{"compound": "ZrSiC2", "space_group": "P3m1", "system": "As on the C site (site 2 of 6), 1 out of 24", "method": "HSE06 hybrid DFT", "theoretical widest gap near the Fermi level [eV]": 1.187, "theoretical gap between filled and empty levels [eV]": 0.000, "largest spin moment on one atom [μB]": 0.063}
{"compound": "Al2YInN4", "space_group": "P3m1", "method": "DFT (PBE)", "theoretical widest gap near the Fermi level [eV]": 1.409, "theoretical gap between filled and empty levels [eV]": 1.409}
{"compound": "Sn2GeSiO8", "space_group": "Cmm2", "method": "HSE06@PBE", "theoretical widest gap near the Fermi level [eV]": 2.943, "theoretical gap between filled and empty levels [eV]": 2.943}
{"compound": "ordered Ge1.5Si1.5N4", "space_group": "R-3m", "system": "neutral antisite Si on the Ge sublattice (4-fold site), 28 atoms/cell", "method": "HSE06@PBE", "theoretical widest gap near the Fermi level [eV]": 3.653, "theoretical gap between filled and empty levels [eV]": 3.653}
{"compound": "TiGeO4", "space_group": "Cmmm", "method": "DFT (PBE)", "theoretical widest gap near the Fermi level [eV]": 1.205, "theoretical gap between filled and empty levels [eV]": 1.205}
{"compound": "ordered Ta1.5Nb0.5O5", "space_group": "Pm", "system": "neutral O vacancy (site 3 of 10), 28 atoms/cell", "method": "DFT (PBEsol)", "theoretical widest gap near the Fermi level [eV]": 2.539, "theoretical gap between filled and empty levels [eV]": 0.000}
{"compound": "orthorhombic barium bromide", "method": "GLLB-SC", "theoretical widest gap near the Fermi level [eV]": 7.550, "theoretical gap between filled and empty levels [eV]": 7.550}
{"compound": "Al5GaN6", "space_group": "P31m", "method": "PBE0@PBE", "theoretical widest gap near the Fermi level [eV]": 5.601, "theoretical gap between filled and empty levels [eV]": 5.601}
{"compound": "Zn3CdMg2S6", "space_group": "P3m1", "method": "DFT (PBE)", "theoretical widest gap near the Fermi level [eV]": 1.917, "theoretical gap between filled and empty levels [eV]": 1.917}
{"compound": "Ba2ZrSnO6", "space_group": "P4/mmm", "system": "Bi substituting for Zr, 1 in 4", "method": "HSE06 hybrid DFT", "remark": "doubtful", "theoretical widest gap near the Fermi level [eV]": 1.313, "net spin moment of the cell [μB]": 0.500, "largest spin moment on one atom [μB]": 0.088, "experiment": "undoped BaZr0.5Sn0.5O3 (alloy, Pm-3m): band gap 4.2 eV (UV-vis diffuse reflectance at room temperature)"}
{"compound": "Hf3Zr3N4O6", "space_group": "Cm", "system": "C substituting for N (site 4 of 4), 12.5% C", "method": "DFT (PBE)", "theoretical widest gap near the Fermi level [eV]": 1.988, "theoretical gap between filled and empty levels [eV]": 0.119}
{"compound": "lanthanum tantalate", "space_group": "Cmc2_1", "method": "HSE06@PBE", "theoretical widest gap near the Fermi level [eV]": 5.296, "theoretical gap between filled and empty levels [eV]": 5.296}
{"compound": "rutile-type silicon dioxide", "system": "F on the O site, 1 out of 16", "method": "r2SCAN meta-GGA", "theoretical widest gap near the Fermi level [eV]": 4.968, "theoretical gap between filled and empty levels [eV]": 0.000, "experiment": "undoped SiO2 (P42/mnm): optical gap 8.75 eV (single crystal, 290 K, optical absorption threshold)"}
{"compound": "ordered In1.5Ga0.5O3", "space_group": "R3", "method": "PBE0+D3(BJ)-ATM", "theoretical widest gap near the Fermi level [eV]": 3.380, "theoretical gap between filled and empty levels [eV]": 3.380}
{"compound": "BiNbLi2O6", "space_group": "R3", "method": "DFT-LDA", "theoretical widest gap near the Fermi level [eV]": 2.154, "theoretical gap between filled and empty levels [eV]": 1.438}
{"compound": "tungsten sulfoselenide", "space_group": "P-3m1", "method": "HSE06@PBE", "theoretical widest gap near the Fermi level [eV]": 1.325, "theoretical gap between filled and empty levels [eV]": 1.325, "experiment": "WSeS (P3m1): optical gap 1.84 eV (film, 1 layer, photoluminescence band centre)"}
{"compound": "Cd4HgTe5", "space_group": "I-4", "system": "Ga substituting for Cd, 1 in 12", "method": "r2SCAN meta-GGA", "theoretical widest gap near the Fermi level [eV]": 0.736, "theoretical gap between filled and empty levels [eV]": 0.000, "experiment": "undoped Cd4HgTe5 (alloy, F-43m): band gap 1.05 eV (300 K, optical transmission)"}
{"compound": "ilmenite-type MnGeO3", "space_group": "R-3", "method": "vdW-DF-C09", "theoretical widest gap near the Fermi level [eV]": 1.156, "theoretical gap between filled and empty levels [eV]": 1.156}
{"compound": "ordered W0.25Mo0.75S2", "space_group": "Pmm2", "system": "Se on the S site (site 1 of 4), 1 out of 16", "method": "PBE0@PBE", "theoretical widest gap near the Fermi level [eV]": 1.948, "theoretical gap between filled and empty levels [eV]": 1.948}
{"compound": "KAuS", "space_group": "Cmcm", "system": "N substituting for S, 1 in 8", "method": "r2SCAN meta-GGA", "theoretical widest gap near the Fermi level [eV]": 1.191, "theoretical gap between filled and empty levels [eV]": 1.130}
{"compound": "ordered Mg0.125Zn0.875O", "space_group": "P3m1", "method": "TPSS", "theoretical widest gap near the Fermi level [eV]": 0.947, "theoretical gap between filled and empty levels [eV]": 0.947}
{"compound": "ordered Ge0.25Si0.75", "space_group": "R3m", "system": "C on the Ge site, biaxial ε_∥ = +1.5% in (0001) ({111} in cubic indices), 1/7 substitution", "method": "HSE06@PBE", "theoretical widest gap near the Fermi level [eV]": 0.860, "theoretical gap between filled and empty levels [eV]": 0.860}
{"compound": "ordered Hf0.25Zr0.75O2", "space_group": "I-42m", "method": "WC", "theoretical widest gap near the Fermi level [eV]": 4.022, "theoretical gap between filled and empty levels [eV]": 4.022}
{"compound": "SnPbSc2O6", "space_group": "R3", "system": "neutral Sc vacancy (site 1 of 2), 30 atoms/cell", "method": "rVV10", "theoretical widest gap near the Fermi level [eV]": 1.056, "theoretical gap between filled and empty levels [eV]": 0.000}
{"compound": "GeSi2", "space_group": "P3m1", "system": "As on the Si site (next to 4 Si), 1 out of 16", "method": "HSE06 hybrid DFT", "theoretical widest gap near the Fermi level [eV]": 0.472, "theoretical gap between filled and empty levels [eV]": 0.000}
{"compound": "Al3Ga3P2As4", "space_group": "Cm", "system": "Hg on the Al site (next to 4 As), dopant: Hg, 16.7%", "method": "DFT (PBE)", "theoretical widest gap near the Fermi level [eV]": 0.521, "theoretical gap between filled and empty levels [eV]": 0.000}
{"compound": "Mn2CaO4", "space_group": "Fddd", "method": "DFT (PBE)", "theoretical widest gap near the Fermi level [eV]": 1.563, "theoretical gap between filled and empty levels [eV]": 1.563}
{"compound": "Ni2HfTiO6", "space_group": "R3", "system": "Au substituting for Ni (site 1 of 2), 1 in 8", "method": "BLYP", "theoretical widest gap near the Fermi level [eV]": 0.361, "theoretical gap between filled and empty levels [eV]": 0.361}
{"compound": "B4AlNSb4", "space_group": "Cm", "system": "neutral Li in an interstitial position, 30 atoms/cell", "method": "revTPSS", "theoretical widest gap near the Fermi level [eV]": 0.207, "theoretical gap between filled and empty levels [eV]": 0.000}
{"compound": "YLaH6O6", "space_group": "P-6", "system": "neutral Li in an interstitial position, 28 atoms/cell", "method": "rVV10", "theoretical widest gap near the Fermi level [eV]": 2.887, "theoretical gap between filled and empty levels [eV]": 0.038}
{"compound": "ordered SnS1.75Se0.25", "space_group": "P3m1", "system": "neutral S vacancy (site 3 of 7), 36 atoms/cell", "method": "HSE06 hybrid DFT", "theoretical widest gap near the Fermi level [eV]": 1.266, "theoretical gap between filled and empty levels [eV]": 1.266}
{"compound": "SnCa3H2", "space_group": "Cmcm", "method": "r2SCAN meta-GGA", "theoretical widest gap near the Fermi level [eV]": 0.362, "theoretical gap between filled and empty levels [eV]": 0.362}